Simulation summary

PrRhGe3 (space group I4mm); r2SCAN meta-GGA; volume 20 Å³ per atom
rhombohedral AcSe2Y (space group R-3m); r2SCAN meta-GGA; volume 28 Å³ per atom
CaCu5-type Cu5La (space group P6/mmm); r2SCAN meta-GGA; volume 16 Å³ per atom
HfTeSe (space group Pnma); r2SCAN meta-GGA; volume 30 Å³ per atom
orthorhombic Ca3Cu2Si2 (space group Immm); r2SCAN meta-GGA; volume 22 Å³ per atom
tetragonal Al2As2BaRh4 (space group I4/mmm); r2SCAN meta-GGA; volume 18 Å³ per atom
KRh2As2 (space group I4/mmm); DFT (PBE); volume 22 Å³ per atom
scheelite-type cesium pertechnetate (space group I4_1/a); r2SCAN meta-GGA; volume 21 Å³ per atom
tetragonal CoLaSi (space group P4/nmm); DFT (PBEsol); volume 19 Å³ per atom
SmPdTl (space group P-62m); r2SCAN meta-GGA; volume 23 Å³ per atom [measured: volume 22.42 Å³/atom (diffraction)]
tetragonal CsGeIr (space group I4/mmm); r2SCAN meta-GGA; volume 38 Å³ per atom
monoclinic AlK2NaO3 (space group C2/m); r2SCAN meta-GGA; volume 15 Å³ per atom